Calculated properties

When tetragonal Mg2NaRbP2 (#99) is calculated with PET-MAD-S 1.6 (machine-learned potential), the incompressibility is 25 GPa. Measurements on unstrained BaNiO3 (P63/mmc) find a volume of 13.20 Å³/atom (diffraction). When 2H-barium nickel trioxide (-1% [0001] uniaxial strain) is calculated with HSE06, the volume per atom is 13.1 Å^3/atom. We ran GFN1-xTB (tight binding) on tetragonal Al4PAs2Sb (#82) (remark: without LO-TO splitting) and found that its highest Γ-point phonon frequency is 401 1/cm. When NaGaGeSe2S2 (C2) is calculated with PET-OMAD-S (machine-learned potential), the shear sound speed (polycrystalline) is 1.707 km s⁻¹ and the Θ_D (elastic) is 192.7 K.